- BaMgAg (P4/nmm), (100) surface, 11.7 Å film: vdW-DF-cx (remark: doubtful) density of states within about 0.2 eV of the Fermi level 0.773 states/eV per atom
- SnGeSi4 (Pm), Ga substituting for Si (site 4 of 8), 1 in 16: r2SCAN (remark: doubtful) substitution energy -0.14 eV
- lanthanum vanadium aluminum sulfide (La3VAlS7) (P63), neutral antisite aluminum on the lanthanum sublattice (Al_La), 24-atom supercell, elemental reference states: LDA (remark: not the ground state; doubtful: it includes the strain energy of another functional's geometry) formation energy 4.52 eV
- scheelite-type LuVO4 (I41/a), C substituting for O, 1 in 16: PBEsol net spin moment of the cell 2 μB
- platinum palladium silicide (PtPdSi) (P4/nmm), neutral antisite platinum on the palladium sublattice (Pt_Pd), simulation box of 24 atoms: MGGAC density of states within about 0.4 eV of the Fermi level 0.196 states/eV per atom
- intermetallic TbGa2 (P6/mmm): PBEsol volume 20.2 Å³ per atom [measured: volume = 20.94 Å³/atom (diffraction)]
- MgAu8Ga2 (P-1), neutral Mg-on-Ga antisite, 33-atom cell, from the pure elements: HSE06 (remark: doubtful: it includes the strain energy of another functional's geometry) formation energy -1.04 eV
- niobium sulfide (Nb3S4) (P63/m), sulfur-site phosphorus (P_S) (6-fold site), sublattice concentration 1/16: BEEF-vdW (remark: doubtful: it includes the strain energy of another functional's geometry) substitution energy 0.46 eV